First-principles data

Compound  Space group  Case  Theory  Remark  Result  observed
K3ClI2  P-3m1, trigonal  -  WC  -  effective mass of electrons 0.36 m_0  -
NbAl3  I4/mmm  on the lattice of MoAl3  GGA-PBE  -  electronic DOS in a window of about ±0.2 eV centered on the Fermi energy 0.121 states/eV per atom  -
potassium niobate  Pm-3m, cubic  under 6 GPa  PET-OMAD-S (machine-learned potential)  -  mean atomic volume 12.3 Å^3/atom  KNbO3 (P4mm) at ambient pressure: volume 12.98 Å³/atom (diffraction)
Pt2Ca  Fd-3m, cubic  keeping the CaAl2 lattice  r²SCAN  -  electronic DOS in a window of about ±0.2 eV centered on the Fermi energy 0.675 states/eV per atom; modulus of rigidity (Hill average) 36.99 GPa; Young's modulus (Voigt–Reuss–Hill average) 95.21 GPa; elastic tensor component C11 113.9 GPa; elastic tensor component C12 54.72 GPa; elastic tensor component C44 42.94 GPa  -
AlScMgO4  R3m, rhombohedral  under 4 GPa  rigid-ion Morse (force field)  -  mean atomic volume 10.5 Å^3/atom  -
Sc2Se2Te  -  free-standing 2D crystal, under an in-plane biaxial strain of -0.75%  GLLB-SC  -  effective mass of electrons 0.53 m_0  -
CuPt-ordered Ga0.5Al0.5As  R3m, rhombohedral  -  r²SCAN  -  effective mass of electrons 0.09 m_0  -
SnGeSiN4  I2_12_12_1, orthorhombic  -  PET-OMAD-S (machine-learned potential)  -  lowest optical-branch frequency at the BZ center (negative for an imaginary mode) 100.5 1/cm  -
W2Nb5TiC4  Pm, monoclinic  -0.8% uniaxial deformation along [001]  GGA-PBEsol  -  mean atomic volume 13.1 Å^3/atom  -
ordered In0.5Al0.25Ga0.25As  Pm, monoclinic  -  GGA-PBE  -  distance from indium to the closest atom in its first coordination shell 2.636 angstrom; longest In bond length in the first coordination shell 2.673 angstrom  -
iron(III) bromide  R-3, rhombohedral  -  LDA  not the ground state  electronic DOS in a window of about ±0.2 eV centered on the Fermi energy 0.643 states/eV per atom; electron spin polarization in an energy window around EF -3.78 %; maximum local spin moment 3.731 μ_B  ordered moment 4.9 μB (single crystal, for Fe, 4.8 K, single-crystal neutron diffraction)
TaMoSe4  -  sheet  GGA-PBEsol  -  workfunction 5.47 eV  -
SrTiO3  Pm-3m  at 20 GPa  MACE-MPA-0 (machine-learned potential)  -  mean atomic volume 11.2 Å^3/atom  SrTiO3 (Pm-3m) at ambient pressure: volume 11.91 Å³/atom (diffraction)
CuScSTe  Pmm2, orthorhombic  uniaxial ε_[001] = -3%, ε⊥ = 0  HSE  doubtful: the gap is so narrow that the bands may be crossed or inverted  theoretical bandgap energy 0.14 eV  -
AlWNbC  P-6m2, hexagonal  under 8 GPa  r²SCAN  -  theoretical bandgap energy 0.00 eV  -
ordered Mg0.25Cd0.25Zn0.5Te  Cm, monoclinic  -  PBEsol+D3(BJ)  -  theoretical lowest direct band-gap energy E_dir 1.182 eV  -
barium manganate(V)  R-3m, rhombohedral  +1% uniaxial deformation along [0001]  SevenNet-l3i5 (machine-learned potential)  -  mean atomic volume 16.4 Å^3/atom  unstrained Ba3Mn2O8 (R-3m): volume 15.53 Å³/atom (295 K, diffraction)
Bi3Cd2Ba3  P-4m2, tetragonal  -  PBE+D3(BJ)  -  electronic DOS in a window of about ±0.2 eV centered on the Fermi energy 0.349 states/eV per atom  -
Mg4SnSiO8  F-43m  +3% biaxial strain in the (001) plane  r²SCAN  -  theoretical lowest direct band-gap energy E_dir 3.458 eV  -
Zr2Hf2C3N  R-3m, rhombohedral  ε_biax = -1.2% in the (0001) plane  GGA-PBEsol  -  theoretical bandgap energy 0.00 eV  -
lanthanum vanadite  Pm-3m, cubic  keeping the NdVO3 lattice  GGA-PBEsol  -  electronic DOS in a window of about ±0.2 eV centered on the Fermi energy 0.523 states/eV per atom  -
FeCo2Ni3  P4mm  -  vdW-DF  -  electronic DOS in a window of about ±0.2 eV centered on the Fermi energy 1.069 states/eV per atom; electron spin polarization in an energy window around EF -67.42 %; maximum local spin moment 2.525 μ_B  -
L12 Ni3Ge  -  keeping the Ni3Mn lattice  GGA-PBEsol  -  lowest optical-branch frequency at the BZ center (negative for an imaginary mode) 179.7 1/cm  -
ordered Sn0.25Si1.25Ge0.5C  P3m1, trigonal  -1.2% uniaxial deformation along [1-100]  GFN1-xTB (tight binding)  -  mean atomic volume 14.9 Å^3/atom  -